Ba₂ZnWO₆ (Fm3̄m) was studied in HSE06, where its formation energy per atom equals -2.50 eV atom⁻¹.
Within PET-OMAD, harmonic, on a structure that the potential relaxed and DFT didn't, K₂SO₄ (Pnma) (remark: without LO-TO splitting) is found to have a highest-frequency Γ mode without LO–TO splitting of 1136 cm-1. As measured, K2SO4 (Pnma) has a highest zone-centre phonon of 1146 cm⁻¹ (powder, Raman).
AuBe5-type ZrNi5 (F-43m) was studied in rVV10, where its formation energy per atom equals -0.33 eV atom⁻¹. In experiments on ZrNi5 (F-43m), the formation enthalpy is -209.9 kJ/mol, or -0.3625 eV/atom (powder, calorimetry).
α-Sn (Fd3̄m) was studied in HSE06, where its effective isotropic shear modulus μ equals 27.2 GPa, its polycrystalline Young's modulus E equals 67.6 GPa, its aggregate Poisson's ratio equals 0.241, its C11 equals 69.5 GPa, its C12 equals 30.5 GPa and its C13 equals 30.5 GPa. Experimentally, Sn (Fd-3m) has a C11 of 70 GPa (inelastic neutron scattering data) and a C12 of 29.3 GPa (semiconducting form). Experimentally, Sn (I41/amd) has a shear modulus of 18 GPa (cast). Experimentally, Sn (β (tetragonal), I41/amd) has a Young's modulus of 44 GPa. Experimentally, Sn (β (white), I41/amd) has a Poisson's ratio of 0.332.
Within HSE06, CsAg₅Te₃ (P4₂/mnm) is found to have a theoretical minimum vertical gap between the valence and conduction bands of 0.73 eV.
Within B3LYP, Eu₃Sb₄S₉ (Pnma) (remark: it relaxed far from the starting structure) is found to have a theoretical minimum vertical gap between the valence and conduction bands of 1.10 eV.
Within PBE+D3, RbFeMo₂O₈ (P3̄m1) (remark: D3 may have made this false) is found to have a frequency of the highest optical mode at Γ with LO–TO splitting of 934 cm-1.
Within GGA-PBE, stephanite (Ag₅SbS₄) is found to have a formation energy per atom of -0.11 eV atom⁻¹.
monoclinic Al₂Mo₃O₁₂ was studied in PBE+D3 (remark: D3 may have made this false; of the electrons alone, at long wavelengths), where its refractive index (RI) equals 1.80 and its optical anisotropy Δn equals 0.0243.
Within BLYP, CuSe3Br (Pmna) (remark: it relaxed far from the starting structure) is found to have a C33 of 25.0 GPa, a C44 of 7.9 GPa and a C66 of 2.3 GPa.
Within RPBE, BeTe (F4̄3m) is found to have an effective isotropic shear modulus μ of 39.2 GPa, a polycrystalline Young's modulus E of 94.2 GPa, an aggregate Poisson's ratio of 0.201, a C11 of 91.8 GPa, a C12 of 32.8 GPa and a C13 of 32.8 GPa. In the lab, BeTe (F-43m) shows a C11 of 89 GPa (film, Raman frequencies of folded acoustic phonons).
CeRu₄P₁₂ (Im3̄) was studied in PBE+D3, where its total magnetic moment per atom equals 0.00 μB per atom.
Lu2O3 (Ia-3) was studied in r2SCAN+D4, where its cell volume per atom equals 13.8 Å3/atom. Experimentally, it has a volume of 14.04 Å³/atom (diffraction).
Cs₂AgInCl₆ double perovskite was studied in optB88-vdW, where its lattice parameter a equals 10.507 Å. As measured, Cs2AgInCl6 (Fm-3m) has a = 10.481 Å (cubic double perovskite (elpasolite), powder XRD).
Within B3LYP, Ni3S2 (R32) is found to have a cell volume per atom of 13.9 Å3/atom. As measured, Ni3S2 (R32) has a volume of 13.50 Å³/atom (diffraction).
Within PBE0, alpha-SrTa₂O₆ (structure relaxed at the r²SCAN level) is found to have a theoretical band gap of 5.62 eV. In the lab, it shows a band gap of 4.4 eV (orthorhombic).